First-principles data

formula	space group	functional	result	lab value
α-Al₂O₃	R3̄c, #167	HSE06+D3	lattice constant a 4.722 Å; lattice constant c 12.889 Å	a = 4.76, c = 12.95 Å (α)
Sm₂Mn₃Sb₄S₁₂	C2/m, #12	AM05	volume 21.0 Å³/atom	volume 22.05 Å³/atom (293 K, diffraction)